crystal; space group; case; functional; computed smallest direct gap [eV]; measured
calcium oxide; -; -; GW (G₀W₀@PBE); 6.364; smallest direct gap 6.88 eV (NaCl structure, 2 K, at X)
Nowotny–Juza lithium zinc phosphide; -; -; rSCAN; 2.193; -
ZnO; F-43m; -1% biaxial strain in the (111) plane; HSE06@PBE; 2.470; unstrained ZnO (zinc blende, F-43m): band gap 3.27 eV
alpha-NaFeO2-type potassium bismuth sulfide; -; -; HSE06@PBE; 2.463; KBiS2 (alloy, Fm-3m): band gap 1.23 eV (diffuse reflectance)